r²SCAN gives Pt2Au in P-3m1 a V/N of 16 Å^3/atom.
r²SCAN predicts that TaVB4 in P6/mmm (2 + 2 superlattice) has a V/N of 8 Å^3/atom.
GGA-PBEsol gives YLuV2Se8 in I-4 an enthalpy of formation of -0.9 eV/atom.
GGA-PBEsol predicts that KSrP in F-43m (remark: doubtful) has a harmonic average of the effective mass of holes over crystal directions of 1.312 mₑ.
GGA-PBEsol gives delafossite YCuO2 in R-3m an enthalpy of formation of -2.4 eV/atom.
HSE predicts that Ga3B2NP4 in R3m has a computed band gap of 0.4 eV.
DD-r²SCANH gives β-Y2Si2O7 a computed smallest direct gap of 8.315 eV.
r²SCAN+SOC gives W2MoC3 in Cm a computed band gap of 0.0 eV.
LDA (VWN) predicts that FeAgNi in I4mm (on the lattice of FeRhNi) has a net magnetic moment μ of 1.0 Bohr magnetons per atom.
r²SCAN+SOC gives Nb3B4 in Immm a V/N of 10 Å^3/atom. When Nb3B4 (Immm) is measured, the volume is 10.97 Å³/atom (diffraction).
HSE predicts that ZnO in P63mc (+0.5% biaxial strain in the (11-20) plane) has a computed band gap of 2.4 eV. In the lab, unstrained ZnO (phase not stated) shows a band gap of 3.37 eV (intrinsic ZnO).
r²SCAN predicts that CaLaPt4 in F-43m has an a of 7.740 Å, a density of 13.74 g/cc and a ⟨dNN⟩ of 2.887 Å.
MACE-MPA-0 (machine-learned potential) gives GaPO4 in I-4 (+1.5% uniaxial strain along [110]) a V/N of 16 Å^3/atom. As measured, unstrained GaPO4 (P3121) has a volume of 12.74 Å³/atom (293 K, diffraction).
HSE predicts that Cs3PS3 in R3m (-0.75% uniaxial strain along [1-100]) has a computed band gap of 3.3 eV.
GGA-PBEsol predicts that ScAg2Sb in P4/mmm has a bulk resistivity at room temperature of 21 uOhm cm.
rev-vdW-DF2 predicts that InS in R3m (-2.4% biaxial strain in the (0001) plane) has a ΔE vs. the undeformed cell of 9.257 meV/atom and a half-trace of the in-plane stress tensor (compression negative) of -2.320 GPa.
GGA-PBEsol predicts that MgLaNS in P4/mmm (remark: doubtful: the gap is so narrow that the bands may be inverted) has a harmonic average of the effective mass of holes over crystal directions of 0.474 mₑ.
TASK gives Cs2InGaH4 in Amm2 a conduction-band effective mass of 0.17 mₑ.
r²SCAN predicts that Zr3Ru2NbN6 in P3m1 has a density of 8.233 g/cc, a ⟨dNN⟩ of 2.190 Å, an a of 3.256 Å, a lattice parameter c of 14.34 Å and a mean Ru-site bond distance (CN = 6) of 2.170 Å.
GGA-PBEsol gives Cs3Bi3Te2SSe3 in Cm a computed band gap of 1.0 eV.
vdW-DF-cx predicts that Ti4ZnC2Sb in P-6m2 has an enthalpy of formation of -0.7 eV/atom.
SG4 predicts that MgTaRh2 in Fm-3m has an electronic density of states near the Fermi level (within about 0.2 eV) of 0.748 states/eV per atom and a mean Fermi velocity ⟨vF⟩ of 3.111 10⁵ m/s.
HSE gives Rb3CuI2 in Immm (+1.5% biaxial strain in the (001) plane) a lowest optical-branch frequency at the BZ center (negative for an imaginary mode) of 36.75 cm⁻¹.
r²SCAN gives Sr2AuSb in Fm-3m an incompressibility of 41 GPa.
evGW0@r²SCAN gives ZrRuTe in F-43m a computed smallest direct gap of 1.534 eV.
DFT-LDA gives HfZrCSb in P63mc an enthalpy of formation of -0.9 eV/atom.
GFN1-xTB (tight binding) predicts that InGaAlBP4 in I-4 has a V/N of 20 Å^3/atom.
HSE predicts that Cu2CoHfSe4 in I-42m (remark: doubtful) has a computed band gap of 1.8 eV.
DFT-LDA predicts that WMoRu2 in Cmmm has an electronic density of states near the Fermi level (within about 0.2 eV) of 0.982 states/eV per atom and a mean Fermi velocity ⟨vF⟩ of 5.265 10⁵ m/s.
BLYP gives Sc4Zn3Si in R-3m (remark: doubtful: it includes the strain energy of another functional's geometry) an enthalpy of formation of -0.4 eV/atom.
PET-OMAD-S (machine-learned potential) gives TiSi3C4 in R3m (remark: without LO-TO splitting) a top zone-centre optical mode of 856 cm⁻¹.
HSE06+BSE gives AlBN2 in Pmc21 (at 4 GPa) an exciton binding energy (lowest direct state) of 0.399 eV, an optical gap (lowest bright exciton) of 5.771 eV and a n at 589 nm including e–h interaction of 2.196.